Experiment gives LiI (Fm-3m) a band gap of 6.1 eV (rock salt, mostly low-temperature values). r2SCAN0 gives cubic LiI a theoretical E_gap of 6.42 eV. AM05 gives spinel CdIn₂O₄ (Fd3̄m, #227) a theoretical E_gap of 1.06 eV. When Zn2SiO4 (R-3) is measured, the band gap is 5.4 eV (willemite). r2SCANh predicts that Zn2SiO4 (R-3) has a theoretical E_gap of 4.48 eV. Experiment gives InSb2S4Cl (C2/m) a band gap of 1.8 eV (UV-vis diffuse reflectance). LC-ωPBE gives InSb₂S₄Cl (C2/m, #12) (at the r2SCAN+rVV10 geometry) a theoretical E_gap of 6.54 eV. When Tl2Hg3Te4 (C2/c) is measured, the optical gap is 0.9 eV (at an unstated temperature). HSE06, corrected for spin-orbit coupling predicts that Tl₂Hg₃Te₄ (C2/c, #15) has a theoretical E_gap of 1.35 eV. In experiments on TiO2 (I41/amd), the band gap is 3.2 eV (anatase). B3LYP gives anatase (TiO₂) a theoretical E_gap of 3.93 eV. When CuAlS2 (I-42d) is measured, the band gap is 3.49 eV (chalcopyrite). an optimally tuned hybrid with spin-orbit coupling predicts that chalcopyrite CuAlS₂ (at the r²SCAN equilibrium geometry) has a theoretical E_gap of 3.53 eV. rVV10 gives YCd₄O(BO₃)₃ (Cm, #8) a theoretical E_gap of 1.86 eV.